Computed values

When Hf2N2O [C2/c, no. 15] is calculated with SevenNet-l3i5+D3(BJ) (machine-learned potential), the volume is 12 Å³/atom.

We ran DFT-PBEsol on In3Al3Sb3PAs2 [Cm, no. 8] (at 1 GPa) and found that its volume is 27 Å³/atom.

When Mo3ReS8 [P-6m2, no. 187] (-1.5% biaxial strain parallel to (0001)) is calculated with PBE+D3(BJ), the volume is 17 Å³/atom.

We ran MACE-MPA-0 (machine-learned potential) on BaAuInAs2 [P3m1] and found that its volume is 29 Å³/atom.

When Pd3Ga [Pm-3m, no. 221] is calculated with DFT-PBEsol, the volume is 14 Å³/atom.

When CuSnO2 [P4/nmm, no. 129] is calculated with DFT-PBEsol, the volume is 16 Å³/atom.

When NiTe [R-3m] is calculated with DFT (LDA), the volume is 19 Å³/atom. In the lab, NiTe (P63/mmc) shows a volume of 18.15 Å³/atom (diffraction).

When mercury(I) sulfate [P2/c, no. 13] is calculated with r2SCAN+D3(BJ), the volume is 17 Å³/atom. When it is measured, the volume is 16.61 Å³/atom (diffraction).

When zinc-blende gallium(III) nitride [F-43m, no. 216] (-0.75% biaxial strain parallel to (001)) is calculated with Tersoff (force field), the volume is 11 Å³/atom. Measurements on unstrained GaN (P63mc) find a volume of 11.52 Å³/atom (diffraction).

When Sr2ScTaO6 [P4/mmm, no. 123] is calculated with DFT (r2SCAN), the volume is 13 Å³/atom.

When Ge8S3Se2Te3 [C2/m] (at 1.5 GPa) is calculated with DFT-PBE, the volume is 23 Å³/atom.

When Si3C2Ge [Cm, no. 8] (-0.75% biaxial strain parallel to (001)) is calculated with DFT-PBEsol, the volume is 13 Å³/atom.